Computed values

alpha-cobalt in P6_3/mmc, hexagonal by revPBE -> calculated energy gap 0.00 eV; vs measured: band gap 0 eV (a metal, no gap)
SnSiGe2 in P3m1, trigonal, +1.6% (0001) biaxial strain by PET-OMat-S (machine-learned potential) -> ΔE vs. the undeformed cell 4.754 meV/atom, mean in-plane stress (negative in compression) 1.841 GPa
Ga7AlP8 in P3m1, trigonal, -2% (0001) biaxial strain by revPBE -> average electron effective mass 0.32 mₑ
ScGaN2 in R-3m, rhombohedral by PBE -> min. optical phonon freq. at Γ (imag. as negative) 56.56 1/cm
lithium oxybromide (Li3OBr) in Pm-3m, cubic, cell parameters taken from Li3OCl by SevenNet-0 (machine-learned potential) (remark: without LO-TO splitting) -> highest phonon wavenumber at q = 0 (without LO–TO splitting) 543 1/cm
CdCrSSe in R3m, rhombohedral by PBEsol -> density ρ 6.130 g/cm³, mean NN distance 2.563 Å, lattice constant a 3.650 Å, cell parameter along the c axis 19.40 Å, average of the 6 shortest interatomic distances from the Cr site 2.508 Å
SnSi5C6 in P3m1, trigonal, at 6 GPa by PET-OMat-S (machine-learned potential) -> average volume per atom 11.1 A^3/atom
Ta2Nb5P7 in C2/m, monoclinic by PBEsol -> heat of formation -0.68 eV atom⁻¹
BaTiO2S in P4/mmm, tetragonal by HSE06 -> calculated energy gap 1.53 eV
cubic perovskite FeBiO3 by PBEsol -> magnetic moment per atom 0.54 Bohr magnetons per atom; vs measured: FeBiO3 (perovskite): saturation moment per atom 0.01 μB (in a saturating field, 5 K, weak ferromagnetism of canted antiferromagnet, epitaxial film, SQUID magnetometry)
AlGaB2N4 in P-42m, tetragonal by PBEsol -> elastic constant C33 516.6 GPa, elastic constant C44 215.2 GPa, Poisson's ratio νH in the Hill approximation 0.224, Vickers hardness (empirical model) 27.18 GPa, vL (polycrystal) 10.71 km s⁻¹, transverse sound velocity vt of the polycrystalline aggregate 6.386 km s⁻¹
RuCoNi in C2/m, monoclinic, uniaxially strained by +3% along [010] by vdW-DF-C09 -> magnetic moment per atom 0.62 Bohr magnetons per atom
NaLaHfSnO6 in I-4, tetragonal, uniaxially strained by -1.6% along [110] by PBEsol (remark: doubtful) -> average electron effective mass 0.62 mₑ
Na2BiSbO6 in R3, rhombohedral, -1% (0001) biaxial strain by PBE -> ΔE vs. the undeformed cell 2.307 meV/atom, mean in-plane stress (negative in compression) -2.364 GPa
magnesium antimonide (Mg3Sb2) in Pn-3m, cubic by PBEsol -> density ρ 3.639 g/cm³, mean NN distance 2.862 Å, lattice constant a 6.610 Å, average of the 6 shortest interatomic distances from the Sb site 2.862 Å; vs measured: Mg3Sb2 (hexagonal, P-3m1): density 4 g/cm³
Na2CoF5 in C2/c by PBE+U -> heat of formation -2.66 eV atom⁻¹
NaBiSeTe in P3m1, trigonal by PBE -> heat of formation -0.46 eV atom⁻¹
A15 Ti3Ir in Pm-3n, cubic by LAK -> DOS near EF (about ±0.2 eV) 1.186 states/eV per atom
WSiC2 in P3m1, trigonal, +0.75% (0001) biaxial strain by PBEsol -> DOS near EF (about ±0.2 eV) 0.260 states/eV per atom, mean Fermi velocity ⟨vF⟩ 4.667 10⁵ m/s, ΔE vs. the undeformed cell 1.824 meV/atom, mean in-plane stress (negative in compression) 3.491 GPa
Mo4S3Se3Te2 in P3m1, trigonal by rev-vdW-DF2 (remark: doubtful: the gap is so narrow that the bands may be inverted) -> average electron effective mass 0.59 mₑ
InAlSb2 in Pmn2_1, orthorhombic, +1.5% (100) biaxial strain by SevenNet-l3i5 (machine-learned potential) -> average volume per atom 33.7 A^3/atom
NaVO2 in C2/m, monoclinic by HSE06 (remark: doubtful: differences from other cells or methods may come from unequal k-meshes, smearings or other settings) -> largest atomic spin magnetic moment 1.573 μ_B; vs measured: ordered moment 0.98 μB (powder, for V)
Ba3ZrSn2O9 in P4/mmm, tetragonal by PBEsol -> density ρ 6.891 g/cm³, mean NN distance 2.234 Å, lattice constant a 4.150 Å, cell parameter along the c axis 12.38 Å, average distance from the Ba site to the atoms in its nearest-neighbour shell 2.921 Å
InGaNAs in R3m, rhombohedral, -2% (11-20) biaxial strain by PBEsol -> lattice constant a 3.580 Å, cell parameter along the c axis 19.45 Å, density ρ 6.159 g/cm³, mean NN distance 2.198 Å, smallest first-neighbour distance of nitrogen 2.089 Å, maximum first-shell N–neighbour separation r_max 2.165 Å